Calculated properties

crystal, symmetry, case, theory, remark, result, experiment
PtNi3Ge2Si2, "Pm, No. 6", -1% uniaxial strain along [010], SevenNet-0 (machine-learned potential), -, volume 13.7 Å3/atom, -
bcc Pb, -, -, optB86b-vdW, -, volume 30.6 Å3/atom, Pb (Fm-3m): volume 30.33 Å³/atom (diffraction)
MoSeTe, "P-3m1, No. 164", -, PET-OMAD-S+D3(BJ) (machine-learned potential), -, volume 20.7 Å3/atom, -
SnGe, "I-4m2, No. 119", -, PBEsol, -, density of electronic states g(E) within roughly 0.2 eV on either side of the Fermi level 0.456 states/eV per atom, -
ScInO3, R3c, -1% biaxial strain in the (10-10) plane, MACE-MPA-0 (machine-learned potential), without LO-TO splitting, highest phonon wavenumber at q = 0 (without LO–TO splitting) 615 cm⁻¹, -
alpha-RuP4, "P2_1/c, No. 14", -, HSE06, -, calculated energy gap 1.56 eV, "band gap 0.38 eV (r, CdP4 type, powder, 300 to 500 K, thermal gap, twice the resistivity activation energy, resistivity vs temperature)"
V2O5, -, "2D form, +3% uniaxial strain along a shortest lattice vector, other dimensions held", PBE, -, ionisation energy 8.67 eV, -
1T-RhTe2, -, -1.2% biaxial strain in the (0001) plane, PBE, -, volume 25.9 Å3/atom, unstrained RhTe2 (Pa-3): volume 22.27 Å³/atom (diffraction)
ZnHfO3, "Cm, No. 8", -, HSE03, -, calculated energy gap 4.06 eV, -
In4TeSeS2, "P3m1, No. 156", +3% biaxial strain in the (0001) plane, MACE-MPA-0+D3(BJ) (machine-learned potential), -, volume 31.0 Å3/atom, -
RuIr, "P4/mmm, No. 123", +0.75% biaxial strain in the (001) plane, PBEsol, -, perpendicular strain ε⊥ along the (001) normal -0.604 %, -
L12 Pt3Ga, -, +3% uniaxial strain along [001], PBEsol+SOC, -, density of electronic states g(E) within roughly 0.2 eV on either side of the Fermi level 0.649 states/eV per atom; Fermi-surface average of vF 3.196 10⁵ m/s, -
Al4TeSeS2, P3m1, +1.5% biaxial strain in the (0001) plane, r2SCAN+D3(BJ), -, volume 25.2 Å3/atom, -
In4GaSb3As2, Imm2, on the lattice of In4GaSb3P2, PBEsol, -, calculated energy gap 0.00 eV, -
B4AlSb5, "Imm2, No. 44", -, PBE, -, volume 20.5 Å3/atom, -
quartz (SiO2), "P3_221, No. 154", +2% biaxial strain in the (0001) plane, mBJ, -, calculated energy gap 8.35 eV, "unstrained SiO2 (quartz, P3121): band gap 9.0 eV (approximate)"
GeGa4Te7, "P-3m1, No. 164", -, vdW-DF, -, volume 30.8 Å3/atom, -
HgCl2, -, 2D form, PBEsol, -, ionisation energy 7.51 eV, -
Cs2AgYCl6, Fm-3m, -, PBEsol, -, harmonic average of the effective mass of holes over crystal directions 0.838 m_0, -
Si3Ge2Sn, "P3m1, No. 156", +0.5% biaxial strain in the (0001) plane, PBEsol, -, strain energy 0.534 meV/atom; ⟨σ∥⟩ (tension positive) 0.817 GPa, -
Ta3FeS6, P6322, -1% uniaxial strain along [0001], r²SCAN, -, net magnetization 0.09 μB/atom, -
MoFeIn, "I4mm, No. 107", -, PBEsol, -, ΔHf 0.15 eV atom⁻¹, -
β-SnF2, P212121, -, r²SCAN, -, calculated lowest direct band-gap energy E_dir 4.135 eV, -
half-Heusler YPtSb, -, -, SevenNet-0 (machine-learned potential), -, volume 24.2 Å3/atom, volume 23.05 Å³/atom (diffraction)
D0c Pt3Al, -, -, PET-OMat-S (machine-learned potential), -, volume 15.1 Å3/atom, -
wurtzite InP, -, -, PBEsol, -, calculated energy gap 0.64 eV, "InP (P63mc): band gap 1.42 eV (nanostructure, 300 K, photoluminescence)"
NbCoPb, F-43m, +3% biaxial strain in the (110) plane, PBEsol, -, strain energy 21.59 meV/atom; ⟨σ∥⟩ (tension positive) 6.320 GPa, -
W2MoN3, "R32, No. 155", R32 order with 58% unlike pairs, MACE-MPA-0 (machine-learned potential), -, bulk modulus K 460 GPa, -
CuPt-ordered In2PAs, R3m, +1.5% biaxial strain in the (0001) plane, PBE, -, lowest zone-center optical phonon frequency (negative if imaginary) 48.08 cm⁻¹, -
TaNb3N4, "P3m1, No. 156", at 6 GPa, r²SCAN, -, density of electronic states g(E) within roughly 0.2 eV on either side of the Fermi level 0.490 states/eV per atom, -
Mg4HfSiO8, F-43m, -, MACE-MPA-0 (machine-learned potential), without LO-TO splitting, highest phonon wavenumber at q = 0 (without LO–TO splitting) 786 cm⁻¹, -
SnSi7, "Amm2, No. 38", +1% biaxial strain in the (001) plane, r²SCAN, -, lowest zone-center optical phonon frequency (negative if imaginary) 70.79 cm⁻¹, -